Simulation summary

With r2SCANh, we obtain for GaAs ([001] axis strained uniaxially by +3%) a computed direct gap E$_g$,dir of 1.248 eV. Experiment gives unstrained GaAs (zincblende, F-43m) a band gap of 1.42 eV (297 K, earlier measurement quoted from literature).
With LDA, we obtain for RhAl$_3$S$_6$ in #148 ([0001] axis strained uniaxially by +0.8%) a computed direct gap E$_g$,dir of 0.956 eV.
With TPSSh, we obtain for half-Heusler ScPtSb in #216 (-2% (110) biaxial strain) a computed direct gap E$_g$,dir of 1.338 eV.
Calculations on wurtzite CdO (wurtzite starting geometry) with r2SCAN yield a computed direct gap E$_g$,dir of 0.161 eV. As measured, CdO (Fm-3m) has a smallest direct gap of 2.3 eV (approximate).
With LDA, we obtain for AgCuCdSiTe$_4$ in #82 (+2% (110) biaxial strain) (remark: doubtful: the gap is so narrow that the bands may be crossed or inverted) a computed direct gap E$_g$,dir of 0.096 eV.
With HSE06, we obtain for Na$_3$P in #191 a computed direct gap E$_g$,dir of 0.880 eV.
With HSE06+D3, we obtain for CaMgSbI in R-3m a computed direct gap E$_g$,dir of 2.766 eV.
With SCAN+rVV10, we obtain for K$_2$CaCdBi$_2$ in #115 (cell parameters taken from K$_2$CaCdSb$_2$) a computed direct gap E$_g$,dir of 0.410 eV.